Computed values

InAlBi2 [Pmmm], sheared by +5.4% between the [001] and [100] axes | GGA-PBE | mean nearest-neighbor separation 3.087 Å | shortest bond length from In to its first coordination sphere 3.087 Å | maximum first-shell In–neighbour separation r_max 3.390 Å
In2GaAlS6 [P-6m2], under 0.5 GPa | GGA-PBE | unit-cell parameter a 3.998 Å | lattice parameter c 15.44 Å | calculated density 4.032 g cm⁻³ | mean nearest-neighbor separation 2.457 Å | shortest bond length from In to its first coordination sphere 2.677 Å | maximum first-shell In–neighbour separation r_max 2.684 Å
MnBi2Te4, sheet | SCAN | electron affinity χ 4.2 eV
In4Ga2PAs5 [C2] | GGA-PBEsol | E_form -0.2 eV atom⁻¹
SrFe2Al9 [P6/mmm] | GGA-PBE | E_form -0.3 eV atom⁻¹
Zr2Sn2S7Se [P3m1] | r2SCAN+rVV10 | direction-averaged hole mass m_h (harmonic mean) 0.336 m₀
Pd | GGA-PBEsol | mean atomic volume 15 Å3/atom [expt.: volume = 14.75 Å³/atom (diffraction)]
GaPSe4 [I-4] | HSE06@PBE | calculated smallest valence-to-conduction band gap at the same k-point 2.777 eV
Si | GGA-PBEsol | unit-cell parameter a 5.432 Å | calculated density 2.328 g cm⁻³ | mean nearest-neighbor separation 2.352 Å [expt.: a = 5.43 Å (face-centred cubic), density = 2.33 g/cm³ (diamond type)]
wurtzite SiGe [P63mc] | GGA-PBEsol | compression modulus 82 GPa
MoSi2-type Hf2Cu, ε_[001] = +2.4%, uniaxial | GGA-PBEsol | avg. transverse strain ε_T -0.816 %
KCl [F-43m] | GW (G0W0@PBE) | calculated band gap E_g 8.0 eV [expt.: KCl (Fm-3m): band gap = 8.4 eV (direct)]